2H-germanium, (10-10)-plane biaxial strain: -2.4%, cell clamped out of plane by MACE-MPA-0+D3(BJ) (machine-learned potential) (remark: without LO-TO splitting) -> top optical phonon 307 cm-1; vs lab value: unstrained Ge (4-layer polytype, P63/mmc): highest zone-centre phonon 299 cm⁻¹ (powder, Raman)
Fe3Ni2 (No. 12), [001] axis strained uniaxially by -0.75% by SevenNet-0 (machine-learned potential) -> volume 11.3 Å³/atom
Mg3S2Se (No. 156), at p = 4 GPa by DFT-PBEsol -> calculated smallest direct gap 2.772 eV
N2TiZr (No. 166), biaxial ε∥ = +3%, (0001) plane by BLYP -> density of states within about 0.2 eV of the Fermi level 0.434 states/eV per atom, energy relative to the unstrained cell 25.53 meV/atom, mean in-plane stress, positive in tension 11.69 GPa
Li5O5Sb (No. 12), [001] axis strained uniaxially by +3% by DFT-PBEsol -> lattice constant a 9.685 Å, lattice constant b 4.019 Å, lattice constant c 5.980 Å, density 3.593 g/cm³, mean distance to the nearest neighbour 1.989 Å, shortest distance from Li to its first shell of neighbours 1.971 Å; vs lab value: Li5O5Sb (C2/m): a = 9.724, b = 3.984, c = 5.792 Å (powder neutron diffraction, on the paper's own axes)
InGaP2 (P3m1), +3% uniaxial strain along [11-20], other dimensions held by DFT-PBEsol -> mean distance to the nearest neighbour 2.435 Å, shortest distance from P to its first shell of neighbours 2.372 Å, longest distance from P to its first shell of neighbours 2.563 Å
Ti2CS2 (I4/mmm) by DFT-r2SCAN -> density of states within about 0.2 eV of the Fermi level 0.238 states/eV per atom
thorium titanate (No. 15), [010] axis strained uniaxially by +1% by DFT-PBEsol (remark: doubtful) -> hole mass (harmonic mean over directions) 2.269 m_e
ScNi2Si2 (I4/mmm) by DFT-PBE -> density of states within about 0.2 eV of the Fermi level 0.688 states/eV per atom, Drude plasma energy (mean over directions) 4.966 eV, Drude plasma energy (in the basal plane) 4.276 eV, Drude plasma energy (along c) 6.117 eV, resistivity times mean free path, ρλ (mean over directions) 9.239 10⁻¹⁶ Ω m², resistivity times mean free path, ρλ (in the basal plane) 11.74 10⁻¹⁶ Ω m²
BaTiIr6Si4 (P6/mmm) by DFT-PBE -> net moment 0.07 μB/atom
Ge8Si3Sn3 (No. 8), [001] axis strained uniaxially by +2.25% by GFN1-xTB (tight binding) -> energy relative to the unstrained cell 2.706 meV/atom, uniaxial stress, positive in tension 1.325 GPa
Ge2NbSi2TaTi2 (No. 25), biaxial ε∥ = +1%, (010) plane by DFT-PBE -> volume 16.1 Å³/atom
Sr2RuPbO6 (I4/m) by DFT-PBEsol -> net moment 0.23 μB/atom
HgMg3S2Se2 (No. 25) by DFT-r2SCAN -> calculated band gap 1.72 eV
AgScO2 (P3m1) by DFT-PBE (remark: doubtful: the cell is unstable against strain in DFT) -> bulk modulus 84 GPa
Bi6SeTe5 (No. 156), biaxial ε∥ = -2%, (0001) plane by DFT (LDA) (remark: doubtful: it includes the strain energy of another functional's geometry) -> energy relative to the unstrained cell 3.147 meV/atom
InAu2Sn (F-43m) by DFT-r2SCAN -> density of states within about 0.2 eV of the Fermi level 0.466 states/eV per atom, mean Fermi velocity 11.67 10⁵ m/s
As2Hf3S3 (No. 189) by MACE-MPA-0 (machine-learned potential) -> volume 20.1 Å³/atom
Hf2SnPtS8 (P2/m), -2.4% uniaxial strain along [100], other dimensions held by PBE+D3(BJ) -> mean distance to the nearest neighbour 2.465 Å, shortest distance from Hf to its first shell of neighbours 2.507 Å, longest distance from Hf to its first shell of neighbours 2.539 Å
hexagonal iron monogermanide, nonmagnetic calculation by DFT-PBE (remark: doubtful: it includes the strain energy of another functional's geometry) -> energy relative to the ferromagnetic start 224.6 meV per Fe atom
MnAg (R-3m) by PET-OMat-S (machine-learned potential) (remark: not the ground state) -> elastic constant C44 38.77 GPa, Poisson's ratio (Hill average) 0.324, longitudinal speed of sound in a polycrystal 3.922 km/s, transverse speed of sound in a polycrystal 2.001 km/s, elastic Debye temperature 261.6 K
PVSe4 (P-6m2) by PBE+D3(BJ) -> density 5.529 g/cm³, mean distance to the nearest neighbour 2.515 Å, lattice constant a 3.285 Å, lattice constant c 12.78 Å, mean distance from the P site to its 6 nearest neighbours 2.549 Å
GaIn3Se4 (No. 156), [11-20] axis strained uniaxially by +1% by HSE06@PBE -> calculated smallest direct gap 0.911 eV
HfO4V (No. 109) by optB86b-vdW -> net moment 0.17 μB/atom